First-principles data

hexagonal zinc sulfide (ZnS) in P63mc, +2% biaxial strain in the (0001) plane by r²SCAN (remark: without LO-TO splitting) → highest phonon wavenumber at q = 0 (without LO–TO splitting) 335 cm⁻¹ [experimental value: unstrained ZnS (F-43m): highest zone-centre phonon = 277 cm⁻¹ (Raman scattering at room temperature)]
AlTaGe in P4/nmm by PET-OMAD-S (machine-learned potential) (remark: without LO-TO splitting) → highest phonon wavenumber at q = 0 (without LO–TO splitting) 364 cm⁻¹
rhombohedral PbHg3S2Te2 in R3m by DFT-LDA (remark: doubtful: differences from other cells or methods may come from unequal k-meshes, smearings or other settings; without LO-TO splitting) → highest phonon wavenumber at q = 0 (without LO–TO splitting) 245 cm⁻¹
orthorhombic Ga3AlPAs3 in Pmm2, +0.5% biaxial strain in the (001) plane by GGA-PBEsol (remark: without LO-TO splitting) → highest phonon wavenumber at q = 0 (without LO–TO splitting) 412 cm⁻¹